Simulation summary

| compound | symmetry | experimental value | method | E_form [eV/atom] |
|---|---|---|---|---|
| Mg3ZnSe4 | I-42m | - | DFT-HSE06 | -1.27 |
| PbSnSTe | C2/m | - | DFT-PBEsol | -0.40 |
| orthorhombic Pb2GeSSe2 | Imm2 | - | vdW-DF | -0.59 |
| trigonal Pt2Al3 | P-3m1 | formation enthalpy = -475 kJ/mol, or -0.9846 eV/atom (quoted from the de Boer and Pretorius compilations) | r²SCAN+rVV10 | -1.06 |
| rhombohedral MgZn3S2Te2 | R3m | - | DFT (LDA) | -0.64 |
| Mg5PdIn | P4/mmm | - | DFT-PBEsol | -0.28 |
| monoclinic indium disilicate | C2/m | - | DFT (LDA) | -2.55 |
| cubic Ir2Si | Fm-3m | - | DFT-HSE06 | -0.60 |